Compound	Space group	Case	Theory	Remark	Result	observed
cubic SiP<sub>2</sub>	-	neutral vacancy on the Si sublattice, P-rich limit, 24-atom supercell	PBEsol+D3(BJ)	doubtful: it includes the strain energy of another functional's geometry	E<sub>f</sub> 2.83 eV	-
monoclinic Pt<sub>3</sub>Se<sub>4</sub>Te<sub>2</sub>	C2/m, No. 12	-	GGA-PBE	-	formation enthalpy -0.38 eV/atom	-
trigonal ordered Ga<sub>0.375</sub>Al<sub>0.625</sub>P	P3m1, No. 156	O substitutional on P (next to 2 Al and 2 Ga), 1/16 substitution	GGA-PBEsol	doubtful: the moment doesn't fit the electron count, so bands are partly filled on this k-mesh	net μ<sub>spin</sub> per cell 0.557 μB; maximum local spin moment 0.073 μB	-
Sb	-	film with its surfaces parallel to the (0001) planes, approximately 7 Å thick, with As on the outermost Sb sites	GGA-PBEsol	-	work function Φ 5.10 eV	-
hexagonal NbSi<sub>2</sub>	-	(0001) face, d<sub>slab</sub> = 6.6 Å	GGA-PBEsol	-	work function Φ 4.15 eV	NbSi2 (P6222): work function = 4.2 eV
orthorhombic AlSc<sub>2</sub>N<sub>3</sub>	Immm, No. 71	(001) face, d<sub>slab</sub> = 4.6 Å	GGA-PBE	-	calculated E<sub>gap</sub> 0.00 eV	-
trigonal ordered Cd<sub>0.5</sub>Hg<sub>0.5</sub>Se	P3m1, No. 156	(11-20) face, d<sub>slab</sub> = 6.5 Å	PW91	doubtful: it includes the strain energy of another functional's geometry	γ<sub>surf</sub> 0.26 J m-2	-
cubic Yb<sub>4</sub>S<sub>3</sub>O	Pm-3m, No. 221	-	WC	-	calculated E<sub>gap</sub> 0.00 eV	-
orthorhombic Cd<sub>3</sub>CoSeS<sub>3</sub>	Amm2, No. 38	-	optB88-vdW	-	magnetic moment per atom 0.38 Bohr magnetons per atom	-
δ′-NbN	-	(10-10) face, d<sub>slab</sub> = 5.2 Å	DFT-LDA	-	N(E) within ~0.2 eV of E<sub>F</sub> 0.762 states/eV per atom	-
monoclinic ordered GeS<sub>0.5</sub>Se<sub>0.5</sub>	P2<sub>1</sub>/m, No. 11	-	DFT-LDA	-	formation enthalpy -0.29 eV/atom	-
cubic Cs<sub>2</sub>KCrF<sub>6</sub>	Fm-3m, No. 225	-	GGA-PBEsol	-	mean atomic volume 17.9 A^3/atom	volume = 18.25 Å³/atom (diffraction)
Ge₃SSeTe	P3m1, trigonal	neutral sulfur vacancy (V_S), 24-atom cell, from the pure elements	r²SCAN	doubtful: it includes the strain energy of another functional's geometry	E<sub>f</sub> 2.27 eV	-
B3 AlAs	-	(110) face, d<sub>slab</sub> = 18.1 Å	r2SCAN+D3(BJ)	doubtful: it includes the strain energy of another functional's geometry	γ<sub>surf</sub> 1.01 J m-2	-
monoclinic ZnSnO<sub>3</sub>	C2/m, No. 12	(001) face, d<sub>slab</sub> = 17.6 Å	r²SCAN	-	γ<sub>surf</sub> 0.79 J m-2	-
CaMg2As2	P-3m1	neutral Ca-on-Mg antisite, 30-atom cell, from the pure elements	GGA-PBEsol	doubtful: it includes the strain energy of another functional's geometry	E<sub>f</sub> -0.25 eV	-
orthorhombic Zr<sub>3</sub>CN<sub>2</sub>	Immm, No. 71	-	WC	-	N(E) within ~0.4 eV of E<sub>F</sub> 0.285 states/eV per atom	-
monoclinic Ga<sub>5</sub>AlP<sub>2</sub>As<sub>4</sub>	Pm, No. 6	neutral antisite P on the As sublattice (site 3 of 4), 24 atoms per supercell	GGA-PBEsol	-	calculated largest eigenvalue gap in the neighborhood of the Fermi level 0.972 eV; calculated energy gap between occupied and unoccupied states 0.972 eV	-
CuPt-ordered InGaSb2	R3m	neutral Ga-on-Sb antisite (next to 1 Ga and 3 In), 28-atom cell	HSEsol	-	maximum local spin moment 0.000 μB	-
orthorhombic GaAl<sub>2</sub>AsSb<sub>2</sub>	Imm2, No. 44	-	r2SCAN+D3(BJ)	doubtful: it includes the strain energy of another functional's geometry	formation enthalpy -0.29 eV/atom	-
w-BN	-	(11-20) face, d<sub>slab</sub> = 3.8 Å	HSE03	-	calculated minimum vertical band gap 3.832 eV	BN (hexagonal layered, P63/mmc): smallest direct gap = 6.36 eV (film, 300 K, photocurrent excitation spectroscopy)
rhombohedral ordered Li<sub>2</sub>S<sub>0.5</sub>Se<sub>0.5</sub>	R-3m, No. 166	(11-20) face, d<sub>slab</sub> = 4.2 Å	GGA-PBE	-	calculated E<sub>gap</sub> 3.24 eV	-
gamma-CuBr	-	-	GGA-PBEsol	-	unit cell dimension a 5.585 Å; theoretical density 5.470 g/cm3; average distance from each atom to its closest neighbor 2.418 Å; Cu–neighbour distance averaged over the 4 closest atoms 2.418 Å	a = 5.68 Å (cubic), density = 5.137 g/cm³ (γ, 289 K, pycnometry)
monoclinic CaCdBi<sub>4</sub>O<sub>12</sub>	Pm, No. 6	-	r²SCAN	-	mean atomic volume 14.3 A^3/atom	-
cubic AlSb	F-43m, No. 216	(110) face, d<sub>slab</sub> = 10.9 Å	HSE	-	ionization energy 5.29 eV	ionisation energy = 5.22 eV ((110) face)
GeSiO4	C2221	(110) surface, 10.2 Å film	HSE06@PBE	-	calculated minimum vertical band gap 5.945 eV	-
InSb-I	-	Mg substitutional on In, 1/16 substitution	DFT-LDA	doubtful: it includes the strain energy of another functional's geometry	energy of substitution -0.04 eV	-
monoclinic InGaAlN<sub>3</sub>	Cm, No. 8	(010) face, d<sub>slab</sub> = 9.7 Å	GGA-PBEsol	-	ionization energy 5.51 eV	-
tetragonal YAgTe<sub>2</sub>	P-42<sub>1</sub>m, No. 113	(100) face, d<sub>slab</sub> = 10.4 Å	DFT-LDA	doubtful: it includes the strain energy of another functional's geometry	γ<sub>surf</sub> 0.72 J m-2	-
cubic BaSnO3	Pm-3m	-	r²SCAN	-	G<sub>H</sub> 105.4 GPa; E<sub>VRH</sub> 260.4 GPa; elastic modulus C<sub>11</sub> 302.2 GPa; elastic modulus C<sub>12</sub> 95.27 GPa; elastic modulus C<sub>44</sub> 106.6 GPa; polycrystalline Poisson's ratio ν (Hill average) 0.236	shear modulus = 99.9 GPa (cubic, ceramic, 298 K, about 95% dense), Young's modulus = 244 GPa (cubic, ceramic, 298 K, about 95% dense), Poisson's ratio = 0.22 (cubic, ceramic)
diamond-cubic Ge	Fd-3m, No. 227	As substitutional, with 3.12% arsenic	r2SCAN+rVV10	-	calculated energy gap between occupied and unoccupied states 0.000 eV	-
orthorhombic ordered Al<sub>0.5</sub>In<sub>0.5</sub>N	Pmc2<sub>1</sub>, No. 26	-	RPBE	doubtful: it includes the strain energy of another functional's geometry	mixing enthalpy with respect to P63mc AlN and P63mc InN 47.35 meV atom⁻¹	-